Pt7NiGe4 [C2/m] | SevenNet-l3i5 (machine-learned potential) (remark: without LO-TO splitting) | highest-frequency Γ mode without LO–TO splitting: 219 cm⁻¹
CaAuGa3 [I4mm, tetragonal] | r2SCAN meta-GGA (remark: without LO-TO splitting) | highest-frequency Γ mode without LO–TO splitting: 218 cm⁻¹
ZrMn3Pd12 [P4/mmm] | SevenNet-0 (machine-learned potential) (remark: without LO-TO splitting) | highest-frequency Γ mode without LO–TO splitting: 165 cm⁻¹
ZnSc2GeN4 [I-42m] | DFT (PBEsol) (remark: without LO-TO splitting) | highest-frequency Γ mode without LO–TO splitting: 695 cm⁻¹
Sn2CdBr6 [P-31m, trigonal] | DFT-LDA (remark: without LO-TO splitting) | highest-frequency Γ mode without LO–TO splitting: 169 cm⁻¹
BaPdZn3 [Pm-3m, cubic] | DFT (PBEsol) (remark: without LO-TO splitting) | highest-frequency Γ mode without LO–TO splitting: 272 cm⁻¹
Ni7CoIn4 [P-6m2] | MACE-MPA-0 (machine-learned potential) (remark: without LO-TO splitting) | highest-frequency Γ mode without LO–TO splitting: 232 cm⁻¹
SrGa2 [P6/mmm, hexagonal], [1-100] axis strained uniaxially by +3% | DFT (PBEsol) (remark: without LO-TO splitting) | highest-frequency Γ mode without LO–TO splitting: 219 cm⁻¹
LiN3 [R-3m, rhombohedral], +1.12% [0001]/[1-100] shear strain | DFT (PBEsol) (remark: without LO-TO splitting) | highest-frequency Γ mode without LO–TO splitting: 2277 cm⁻¹; vs experiment: unstrained LiN3 (C2/m): highest zone-centre phonon = 2092 cm⁻¹ (infrared-active asymmetric azide stretch)
MgPo [F-43m, cubic] | HSE06 hybrid DFT (remark: without LO-TO splitting) | highest-frequency Γ mode without LO–TO splitting: 220 cm⁻¹
CsCN [Pmmn, orthorhombic] | DFT-LDA (remark: without LO-TO splitting) | highest-frequency Γ mode without LO–TO splitting: 2116 cm⁻¹
PbTl2Se2O8 [R-3m, rhombohedral] | DFT (PBEsol) (remark: without LO-TO splitting) | highest-frequency Γ mode without LO–TO splitting: 842 cm⁻¹
PdAgSn6 [R-3] | DFT (PBEsol) (remark: without LO-TO splitting) | highest-frequency Γ mode without LO–TO splitting: 188 cm⁻¹
Pt3GeS4 [Pmm2, orthorhombic] | SevenNet-l3i5 (machine-learned potential) (remark: doubtful: it relaxed to a cell whose proportions differ from the given one's by over 8%; without LO-TO splitting) | highest-frequency Γ mode without LO–TO splitting: 317 cm⁻¹
Pb2GeO4 [I4/mmm, tetragonal] | MACE-MPA-0 (machine-learned potential) (remark: without LO-TO splitting) | highest-frequency Γ mode without LO–TO splitting: 523 cm⁻¹
Fe7Pt [I4/mmm, tetragonal] | EAM (force field) (remark: without LO-TO splitting) | highest-frequency Γ mode without LO–TO splitting: 318 cm⁻¹